Formula & Space group & System & lab value & Theory & Remark & Mean atomic volume [Å³/atom] \\
\hline
ordered Sn$_{0.5}$Ge$_{0.5}$N & Ima2 & - & - & GGA-PBEsol & - & 13.8 \\
GaAlO$_{3}$ & R-3 & 62% unlike-species pairs, R-3 ordering & - & GGA-PBE & - & 9.4 \\
ordered PbHf$_{0.5}$Ti$_{0.5}$O$_{3}$ & Pmm2 & - & - & r²SCAN & - & 13.6 \\
In$_{2}$GaAl$_{3}$P$_{6}$ & Cm & - & - & PET-MAD-S 1.6 (machine-learned potential) & - & 22.1 \\
Al3AsSb2 & P-4m2 & +2.25% uniaxial strain along [001] & - & GGA-PBE & - & 28.1 \\
InGa5P6 & Cm & +3% biaxial strain in the (001) plane & - & GGA-PBE & - & 22.5 \\
Ba$_{3}$SnNb$_{2}$O$_{9}$ & P4/mmm & - & - & r²SCAN & - & 13.9 \\
monoclinic NbWTi2O8 (niobium tungsten titanium oxide) & Pm & biaxially strained by +3.6% in the (100) plane & - & PET-OMat-S (machine-learned potential) & - & 11.8 \\
SnMgO2 & P4mm & - & - & rVV10 & - & 18.1 \\
Ta6NbC7 & R-3m & +2% biaxial strain in the (0001) plane & - & GGA-PBEsol & - & 11.3 \\
lanthanum titanium trioxide & P-3m1 & at 2.5 gigapascals & LaTiO3 (Pm-3m) at ambient pressure: volume = 12.05 Å³/atom (diffraction) & SevenNet-0 (machine-learned potential) & - & 12.9 \\
MnP-type nickel monosilicide & Pnma & at 8 gigapascals & NiSi (Pnma) at ambient pressure: volume = 12.10 Å³/atom (diffraction) & PET-OMat-S (machine-learned potential) & doubtful: it relaxed to a cell whose proportions differ from the given one's by over 8% & 11.6 \\
NbW$_{2}$Si$_{6}$ & C2/m & - & - & GGA-PBE & - & 14.0 \\
ordered YSc$_{0.5}$Ga$_{0.5}$N$_{2}$ & P2/m & - & - & GGA-PBEsol & - & 12.4 \\
Ag$_{2}$CuSn & P2$_{1}$/m & - & - & PET-MAD-S 1.6 (machine-learned potential) & - & 17.3 \\
AlB$_{7}$N$_{8}$ & Cmm2 & - & - & GFN1-xTB (tight binding) & - & 10.2 \\